Simulation summary

crystal	space group	system	experiment	functional	remark	result
Sr2SBr2	R-3m	-	-	r²SCAN+D3(BJ)	-	formation energy -2.56 eV per atom
α-ThSi2-type LaGe2	I41/amd, no. 141	under uniaxial strain of +1.5% in the [001] direction	-	HSEsol	doubtful	density of states within about 0.2 eV of the Fermi level 0.281 states/eV per atom
LaH2Br	R-3m, no. 166	under an applied pressure of 6 GPa	-	r²SCAN+D3(BJ)	without LO-TO splitting	highest zone-center phonon frequency 1202 cm⁻¹
W3MoC4	Pmm2	-	-	LAK	-	density of states within about 0.2 eV of the Fermi level 0.144 states/eV per atom
skippenite (Bi2Se2Te)	R-3m	+1.5% biaxial strain in the (0001) plane, other dimensions held	unstrained Bi2Se2Te (alloy, R-3m): band gap = 0.25 eV (ARPES at 10-80 K)	DD-r²SCANH	-	computed smallest direct gap 1.202 eV
MoCrTi	Imma, no. 74	-	-	r2SCAN meta-GGA	-	mean distance from Mo to its 6 nearest neighbours 2.534 Å
Ru3As7P5	P1, no. 1	under uniaxial strain of +2% in the [010] direction	-	TASK	-	computed band gap 1.01 eV
LiIr	P-6m2	-	volume = 13.36 Å³/atom (diffraction)	r2SCAN meta-GGA	-	volume 13.3 Å³ per atom
Hf3Si2	P4/mbm	-	-	HSE06 hybrid DFT	-	density of states within about 0.2 eV of the Fermi level 0.473 states/eV per atom
Cd2GeS4	I-4, no. 82	in the unit cell of Cd2GeSe4	-	PET-MAD-S 1.6 (machine-learned potential)	-	lowest optical phonon at the zone centre (negative if imaginary) 63.57 cm⁻¹
Ti3InZn2	P4/mmm	-	-	r2SCAN meta-GGA	-	density 6.551 g/cm³; mean distance to the nearest neighbour 2.765 Å; lattice constant a 2.880 Å; lattice constant c 11.89 Å; mean distance from the Zn site to its 12 nearest neighbours 2.793 Å
Hf3SnC	Pm-3m	-	-	r2SCAN meta-GGA	-	volume 18.2 Å³ per atom
ZrNi6Si4	P-6m2	-	-	PET-OMat-S (machine-learned potential)	-	formation energy -0.67 eV per atom
ScCu3In2O6	P-3m1	-	-	evGW0@r²SCAN	-	computed band gap 1.96 eV
ZrKRb2OF5	I4mm, no. 107	-	-	r2SCAN meta-GGA	-	formation energy -3.35 eV per atom
ordered Si0.5Ge0.5	P3m1, no. 156	-	Si0.5Ge0.5 (alloy, amorphous): optical gap = 1.45 eV (film, hydrogenated a-Si,Ge:H, about 50 at.% Ge, glow discharge, Tauc plot)	M05-2X	-	computed band gap 2.62 eV